First-principles data

Task: estimate the PBE result for the ZrN(10-10) surface [P6_3/mmc] (11.1 Å film).
Answer: work function 3.41 eV
When ZrN (Fm-3m) is measured, the work function is 3.9 eV.

Task: estimate the PBE result for a neutral vacancy on the As sublattice (V_As) (site 1 of 2) in ordered Ga0.5Al2.5N2As [P3m1] (36-atom cell).
Answer: mean outward shift of the defect site's first shell of neighbours -0.346 Å and largest shift of a host atom 0.389 Å

Task: estimate the LDA result for hexagonal diamond Si [P63/mmc].
Answer: calculated smallest direct gap 0.928 eV
In the lab, Si (diamond, Fd-3m) shows a smallest direct gap of 3.3 eV (300 K).

Q: What does r²SCAN give for ordered NiGe0.25Si0.75 [R3]?
A: The density of states within about 0.4 eV of the Fermi level is 0.349 states/eV per atom.

Task: estimate the rigid-ion Morse (force field) result for BaSrZrSnO6 [I-4] (remark: doubtful).
Answer: shear modulus (Hill average) 94.15 GPa, Young's modulus (Hill average) 235.8 GPa, highest zone-centre vibration of the computed cell 902.9 cm⁻¹, energy of mixing from Sr2ZrSnO6 and Ba2ZrSnO6 in the I4/m structure 6.531 meV/atom, Poisson's ratio (Hill average) 0.252 and longitudinal speed of sound in a polycrystal 6.755 km/s

Q: What does r²SCAN give for a (110) film of CoCuAl2 (about 10 Å thick, with In for the outermost Al)?
A: The density of states within about 0.2 eV of the Fermi level is 0.491 states/eV per atom.

Task: estimate the PBE result for the Ir2P(111) surface [Fm-3m] (6.5 Å film).
Answer: mean distance to the nearest neighbour 2.380 Å, distance between the film's outermost nuclei 4.589 Å and shortest distance between two atoms 2.378 Å

Task: estimate the RPBE result for Re2RuPtSi2 [Pmn2_1] (remark: doubtful: it includes the strain energy of another functional's geometry).
Answer: energy of formation -0.21 eV/atom

Q: What does PBEsol give for K4Br3Cl [Im-3m]?
A: The mean electron mass is 0.34 m_e.

Q: What does PBE give for the Fe3Co2Pt(100) surface [P2/m] (6.3 Å film)?
A: The net moment is 2.13 μB/atom.

Q: What does PBEsol give for In at the Ag position (In_Ag) in AgCuAl2 [Pmm2] (12.5% In)?
A: The density of states within about 0.4 eV of the Fermi level is 0.297 states/eV per atom.

Q: What does PBE give for the (111) surface of antifluorite Rb2Se [Fm-3m] (18.4 Å film)?
A: The ionization energy is 3.02 eV.

Q: What does rev-vdW-DF2 give for a sheet of BAs [P63/mmc] (4 layers)?
A: The mean distance to the nearest neighbour is 1.958 Å and the mean spacing of the layers is 3.699 Å.

Task: estimate the PBE result for a neutral vacancy on the Mn sublattice (V_Mn) in Cu3Au-type MnNi3 (32-atom cell).
Answer: mean outward shift of the defect site's first shell of neighbours -0.042 Å and largest shift of a host atom 0.042 Å

Task: estimate the PBE+D3 result for the orthorhombic LiInSe2(010) surface (12.8 Å film).
Answer: ionization energy 6.03 eV

Q: What does LDA give for CdAgAsO4 [Cmcm]?
A: The highest zone-centre vibration of the computed cell is 797.4 cm⁻¹.

Q: What does LDA give for the ordered Zr0.5Ti0.5Si2(010) surface [Amm2] (3.6 Å film)?
A: The density of states within about 0.2 eV of the Fermi level is 0.964 states/eV per atom.

Q: What does r²SCAN give for ordered AgAl0.5In0.5W2O8 [P2]?
A: The energy of formation is -2.11 eV/atom.

Task: estimate the PBEsol result for B2 AlRh.
Answer: density of states within about 0.4 eV of the Fermi level 0.283 states/eV per atom

Task: estimate the PBEsol result for Sr at the Ba position (Sr_Ba) in BaH2 [Fm-3m] (1 in 16).
Answer: lattice constant a 6.243 Å, mean distance from the doped site to its 8 nearest neighbours 2.592 Å and change in volume per atom -1.426 %

Q: What does PBEsol give for ordered Li2Se0.25S0.75 [Pm-3m]?
A: The longitudinal speed of sound in a polycrystal is 6.361 km/s, the transverse speed of sound in a polycrystal is 3.945 km/s and the elastic Debye temperature is 517.5 K.

Task: estimate the PBE result for ordered Ta0.5Nb0.5C [P-6m2] (under +1.5% of biaxial strain in the (0001) plane).
Answer: density of states within about 0.4 eV of the Fermi level 0.775 states/eV per atom

Task: estimate the PET-MAD-S 1.6 (machine-learned potential) result for MgCdSi2As4 [I-4].
Answer: shear modulus (Hill average) 32.46 GPa, Young's modulus (Hill average) 82.84 GPa, highest zone-centre vibration of the computed cell 384.1 cm⁻¹, energy of mixing from MgSiAs2 and CdSiAs2 in the I-42d structure 1.345 meV/atom, Poisson's ratio (Hill average) 0.276 and longitudinal speed of sound in a polycrystal 4.932 km/s

Q: What does PBEsol give for a slab model of the (110) surface of MgSc2Al (about 7 Å thick, with Cd for the outermost Mg)?
A: The mean distance to the nearest neighbour is 2.949 Å, the height between the outermost atoms is 4.921 Å and the distance from a replaced site to the nearest atom of the rest of the film is 2.964 Å.

Task: estimate the r²SCAN+D3(BJ) result for P at the O position (P_O) (6-fold site) in Mg2H2O3 [P-3m1] (1 in 12).
Answer: net spin moment of the cell 1 μB and largest spin moment on one atom 0.324 μB

Q: What does HSE03 give for a freestanding sheet of BiSbSTe2 [R3m] (3 layers) (remark: doubtful)?
A: The ionization energy is 6.12 eV.

Task: estimate the PET-OMAD-S (machine-learned potential) result for CaZn2As2 [P-3m1].
Answer: energy of formation -0.65 eV/atom

Q: What does PBEsol give for the ordered MgSe0.4Te0.6(100) surface [C2/m] (4.6 Å film)?
A: The ionization energy is 5.42 eV.

Task: estimate the PBE result for a slab model of the (111) surface of Fe3Ge (about 8 Å thick).
Answer: work function 4.66 eV

Q: What does WC give for L10 FePt [P4/mmm]?
A: The density of states within about 0.2 eV of the Fermi level is 0.637 states/eV per atom, the mean Fermi velocity is 5.202 10⁵ m/s, the spin polarisation near the Fermi level is -33.33 % and the largest spin moment on one atom is 2.866 μB.
In the lab, it shows an ordered moment of 2.8 μB (for Fe, by neutron diffraction, on a bulk sample).

Task: estimate the r²SCAN result for Li substituting for Pt (site 2 of 3) in AgPt3Au2 [C2] (16.7% Li).
Answer: density of states within about 0.4 eV of the Fermi level 0.563 states/eV per atom

Q: What does PET-OMat-S (machine-learned potential) give for ZnIn2Te3Se [Cm]?
A: The transverse speed of sound in a polycrystal is 1.657 km/s and the elastic Debye temperature is 169.6 K.